Compound	Space group	Case	experiment	Functional	Remark	Result
SrPdAl3	I4mm	-	-	HSE06	-	minimum optical phonon frequency ω_min at the Γ point (imaginary modes negative) 105.3 cm-1
H2O3Sn2	R-3, rhombohedral	-	-	GW (G0W0@PBEsol)	-	onset of the high-absorption region (α ≥ 10/μm) 5.333 eV; reflectance at 589 nm 9.027 %; index of refraction at 589 nm 1.859; extinction coefficient at 589 nm 0.000; index of refraction at 193 nm 2.275; extinction coefficient at 193 nm 0.340
K2NiF4-type dicalcium silicate	I4/mmm, tetragonal	-	Ca2SiO4 (P21/c): bulk modulus = 103 GPa (powder)	MACE-MPA-0 (machine-learned potential)	-	bulk elastic modulus 157 GPa
iron(II) oxide	P6_3/mmc, hexagonal	moments aligned in the same direction	FeO (Fm-3m): ordered moment = 4.03 μB (for Fe, for the composition Fe₀.₉₉O, at 8 K, by neutron diffraction, on a powder)	MS-PBEl	-	electronic DOS in a window of about ±0.4 eV centered on the Fermi energy 0.608 states/eV per atom; spin polarisation near the Fermi level -96.86 %; maximum local spin moment 3.674 μB
InNi2U2	P4/mbm, tetragonal	-	-	rev-vdW-DF2+SOC	-	electronic DOS in a window of about ±0.2 eV centered on the Fermi energy 2.333 states/eV per atom; maximum local spin moment 0.980 μB; highest atom-resolved orbital moment mL in absolute value 1.263 μB
CoNiAlSi2	Cm	-	-	r2SCAN	-	electronic DOS in a window of about ±0.4 eV centered on the Fermi energy 0.222 states/eV per atom; relative energy vs. P2/c ordering 4.616 meV atom⁻¹
CdLi2Te2	P2_1/m, monoclinic	under an applied pressure of 1.5 GPa	-	r2SCAN+rVV10	-	harmonic mean of the directional hole effective masses 0.416 m₀
BaTiTe3	P3m1	-	-	optB88-vdW	-	theoretical direct gap Eg,dir 0.364 eV
Al3As2B2Sb3	R3m, rhombohedral	-	-	PET-MAD-S 1.6 (machine-learned potential)	-	bulk elastic modulus 69 GPa
W3MoS8	Imm2	-3% biaxial strain in the (010) plane	-	r2SCAN+D3(BJ)	-	unit cell dimension a 3.074 Å; b 25.04 Å; c-axis lattice parameter 5.325 Å; calculated density 7.325 g/cm^3; average nearest-neighbour interatomic distance 2.384 Å; shortest W–neighbor distance in the first coordination shell 2.380 Å
vanadium(III) bromide	-	2D sheet, fixed VCl3 cell	-	HSE06	-	magnetic moment 0.50 μB/atom
SrPdAgAsSb	P4/nmm	-	-	vdW-DF	doubtful: it includes the strain energy of another functional's geometry	formation energy from the elements -0.50 eV atom⁻¹
AsO2	Im-3m	-	-	r2SCAN+D4	-	theoretical bandgap energy 0.00 eV
Ni4Zn5	I4/mmm, tetragonal	-	-	PET-OMat-S (machine-learned potential)	-	Voigt–Reuss–Hill shear modulus 45.25 GPa; Young's modulus (Voigt–Reuss–Hill average) 121.7 GPa; elastic stiffness constant C11 202.1 GPa; elastic stiffness constant C12 70.04 GPa; elastic stiffness constant C13 116.0 GPa; elastic stiffness constant C33 168.6 GPa
Cu2MnPt2	R-3m, rhombohedral	-	-	mBEEF	not the ground state	theoretical bandgap energy 0.00 eV
AuHf5Pt4	P4/mmm, tetragonal	-	-	PET-OMat-S (machine-learned potential)	without LO-TO splitting	ω_max(Γ) 146 cm-1
AlClS	R3m, rhombohedral	+1.6% axial strain along [11-20] at fixed cross-section	-	HSE06+BSE	-	electron–hole binding energy of the lowest direct excitonic state 0.519 eV; lowest bright exciton energy 4.462 eV; onset of the high-absorption region (α ≥ 10/μm) 4.377 eV; reflectance at 589 nm 12.59 %; index of refraction at 589 nm 2.100
thortveitite-type indium disilicate	-	uniaxial [001] strain of -1%	-	PBEsol	-	ε(0) 9.4
Fe2Ga2Ir2TiZr	I222, orthorhombic	-	-	PET-OMat-S (machine-learned potential)	-	bulk elastic modulus 211 GPa
γ-silicon nitride	-	+1.6% axial strain along [110] at fixed cross-section	unstrained Si3N4 (Fd-3m): band gap = 4.85 eV (powder, soft X-ray emission and absorption)	HSE06	-	theoretical direct gap Eg,dir 4.553 eV; harmonic mean of the directional hole effective masses 0.708 m₀; strain energy 4.671 meV atom⁻¹; uniaxial stress (tension positive) 11.54 GPa
C8H12S4	P-1, triclinic	under an applied pressure of 1.5 GPa	-	HSE06+D3	doubtful	CBM effective mass 1.84 m₀
Hg7Se6Te	R3m, rhombohedral	-	-	Stillinger-Weber (force field)	-	bulk elastic modulus 49 GPa
AsBa2BiZn	P2_1/m, monoclinic	(010) biaxial strain, ε = -2%	-	PBEsol	-	average volume per atom 33.7 Å3/atom
Cr3N4Nb4W	Amm2, orthorhombic	uniaxial [100] strain of +0.5%	-	HSE06	-	average volume per atom 11.3 Å3/atom
lutetium oxide	R-3c, rhombohedral	-	Lu2O3 (Ia-3): static permittivity = 12.9 (293 K, at 0.5 to 1.5 MHz)	PBEsol	-	ε(0) 15.0
Ba2Cl6Sr	P-62m, hexagonal	fixed Ba2SrBr6 cell	-	HSE06	-	theoretical direct gap Eg,dir 5.651 eV
Co2Mn3Ni4Pt3	P2/m, monoclinic	+2.25% shear, axes [100] and [010]	-	PET-OMat-S (machine-learned potential)	-	strain energy 2.073 meV atom⁻¹; shear stress component 2.308 GPa
molybdenum hexafluoride	P-31m, trigonal	fixed ReF6 cell	-	HSE06+D3(BJ)	-	theoretical bandgap energy 5.77 eV
IrO6Sr2Ti	C2/m, monoclinic	-	-	HSE06	-	electronic DOS in a window of about ±0.2 eV centered on the Fermi energy 0.362 states/eV per atom
Br2I2Sn	C2/c, monoclinic	under an applied pressure of 1.5 GPa	Br2I2Sn (phase not stated) at ambient pressure: density = 3.631 g/cm³ (288 K)	r2SCAN+D3(BJ)	-	unit cell dimension a 12.91 Å; b 5.697 Å; c-axis lattice parameter 10.97 Å; calculated density 4.884 g/cm^3; average nearest-neighbour interatomic distance 2.546 Å; shortest Sn–neighbor distance in the first coordination shell 2.471 Å
Ni4Ti3	I4/mmm, tetragonal	-	-	r2SCAN+rVV10	-	formation energy from the elements -0.32 eV atom⁻¹
LiAlSiS4	I-4	-	-	PBEsol+D3(BJ)	-	theoretical direct gap Eg,dir 3.745 eV